First-principles data

triclinic C7H6ClNO4S (space group P-1), -0.5% uniaxial strain along [001]
functional: rVV10
remark: doubtful: the cell may not be fully relaxed
volume per atom: 10.8 Å³/atom
observed: unstrained C7H6ClNO4S (P-1): volume = 11.39 Å³/atom (298 K, diffraction)

Te3Se4 (space group C2/m), at 4.5 GPa
functional: LDA
remark: doubtful: it relaxed to a cell whose proportions differ from the given one's by over 8%
volume per atom: 25.1 Å³/atom

orthorhombic Ta3W3Ti2 (space group Immm), at 16 GPa
functional: r2SCAN+D3(BJ)-ATM
density of states within about 0.2 eV of the Fermi energy: 0.955 states/eV per atom

tetragonal SrWO4, +3% uniaxial strain along [110]
functional: mBJ
remark: doubtful
hole effective mass m_h* harmonically averaged over directions: 3.175 m0

hexagonal NaNbTe2 (space group P-6m2)
functional: vdW-DF-cx
incompressibility: 51 GPa

monoclinic CH7N7O4 (space group Pc), at 2 GPa
functional: LAK
remark: doubtful
hole effective mass m_h* harmonically averaged over directions: 4.013 m0

PdPt2Sb2 (space group R-3m)
functional: PBEsol
remark: without LO-TO splitting
ω_max(Γ): 188 cm^-1

monoclinic Mo2ReSSe5 (space group Cm), at 4 GPa
functional: r2SCAN+D3(BJ)
density of states within about 0.2 eV of the Fermi energy: 0.431 states/eV per atom

monoclinic GaSbO4 (space group P2/c)
functional: SCAN+rVV10
strong-absorption onset (α = 10 μm⁻¹): 4.323 eV
reflectivity at 589 nm: 12.81 %
n at 589 nm: 2.115
extinction coefficient at 589 nm: 0.005
n at 193 nm: 2.131
extinction coefficient at 193 nm: 0.477

orthorhombic TiNb6Ga (space group Amm2)
functional: SCAN+rVV10
remark: doubtful: it includes the strain energy of another functional's geometry
formation energy: -0.12 eV atom⁻¹

monoclinic C2H4Sb4 (space group Cc), at 1.5 GPa
functional: GW (G0W0 from r2SCAN)
theoretical E_g: 0.61 eV

tetragonal Ir2CoAl3 (space group P4/mmm)
functional: r2SCAN
volume per atom: 12.8 Å³/atom

hexagonal Mg6MnAs2 (space group P-62c)
functional: r2SCAN
remark: not the ground state
magnetization M: 0.39 μB/atom

monoclinic Y3Cd4Al2 (space group C2/m)
functional: PBEsol
density of states within about 0.2 eV of the Fermi energy: 0.680 states/eV per atom

tetragonal Li2PbCrO4 (space group I-42m)
functional: PBEsol
formation energy: -1.76 eV atom⁻¹

Hf2Nb3CrN6 (space group P3m1)
functional: OFR2
density of states within about 0.4 eV of the Fermi energy: 0.395 states/eV per atom
spin polarization ratio near the Fermi energy: -4.89 %
largest on-site spin moment: 2.276 μB

La3Ga4 (space group Immm)
functional: PBEsol
density of states within about 0.2 eV of the Fermi energy: 0.733 states/eV per atom

trigonal TiW3Si2C6 (space group P3m1)
functional: BEEF-vdW
volume per atom: 12.2 Å³/atom

α-AgGaO2 (space group R-3m), +0.8% uniaxial strain along [0001]
functional: HSE06
length of lattice vector a: 2.997 angstrom
lattice parameter c: 18.72 angstrom
calculated density: 7.169 g/cc
average nearest-neighbor distance: 2.030 angstrom
shortest Ag–neighbor distance in the first coordination shell: 2.111 angstrom
d_max from Ag to its first coordination shell: 2.111 angstrom
observed: unstrained AgGaO2 (3-layer polytype, R-3m): a = 2.989, c = 18.534 Å (powder)

trigonal Fe3Al2Si (space group P-3m1), +2% biaxial strain in the (0001) plane
functional: TASK
remark: doubtful: the run may have ended in a false, metastable or unconverged electronic or spin state
magnetization M: 0.84 μB/atom

orthorhombic Fe5Sn2Si (space group Cmmm)
functional: PET-OMat-S (machine-learned potential)
remark: not the ground state
volume per atom: 13.4 Å³/atom

Ta3VC4 (space group Pm-3m)
functional: MS2
formation energy: -0.51 eV atom⁻¹

rhombohedral Au2SnSb2 (space group R-3m), +1.5% biaxial strain in the (0001) plane
functional: r2SCAN+SOC
density of states within about 0.2 eV of the Fermi energy: 0.447 states/eV per atom

Mg3AlSn4 (space group Pmmm)
functional: PBEsol
density of states within about 0.2 eV of the Fermi energy: 0.433 states/eV per atom

orthorhombic Mn2Co3Al (space group Cmmm), +1% uniaxial strain along [001], other dimensions held
functional: PBEsol
theoretical E_g: 0.00 eV

hexagonal W4MoN5 (space group P-6m2), -1% biaxial strain in the (11-20) plane
functional: r2SCAN
length of lattice vector a: 2.842 angstrom
lattice parameter c: 14.32 angstrom
calculated density: 14.82 g/cc
average nearest-neighbor distance: 2.164 angstrom
shortest N–neighbor distance in the first coordination shell: 2.137 angstrom
d_max from N to its first coordination shell: 2.221 angstrom

tetragonal Hf4ZrRh (space group P4/mmm), +1% uniaxial strain along [001]
functional: r2SCAN
reflectivity at 589 nm: 49.73 %
n at 589 nm: 3.054
extinction coefficient at 589 nm: 2.804
n at 193 nm: 1.477
extinction coefficient at 193 nm: 2.181

tetragonal RuCo2CuAl4 (space group I4/mmm)
functional: PET-OMat-S (machine-learned potential)
remark: without LO-TO splitting
ω_max(Γ): 374 cm^-1

monoclinic Cs2Rh2NiS4 (space group Cm)
functional: PET-OMat-S (machine-learned potential)
formation energy: -0.71 eV atom⁻¹

MgTiZn (space group P4/nmm)
functional: PET-OMat-S (machine-learned potential)
lowest optical phonon frequency at Γ (imaginary shown as negative): 103.4 cm^-1

orthorhombic Na2TaNbO6 (space group Imm2)
functional: PBEsol
formation energy: -2.65 eV atom⁻¹

Ti4InP3 (space group P63/mmc)
functional: MACE-MPA-0 (machine-learned potential)
stiffness matrix element C44: 92.59 GPa
Poisson's ratio (Voigt–Reuss–Hill average): 0.260
polycrystalline longitudinal sound velocity: 6.199 km s⁻¹
isotropic aggregate V_S: 3.533 km s⁻¹
Debye temperature from elastic constants: 459.7 K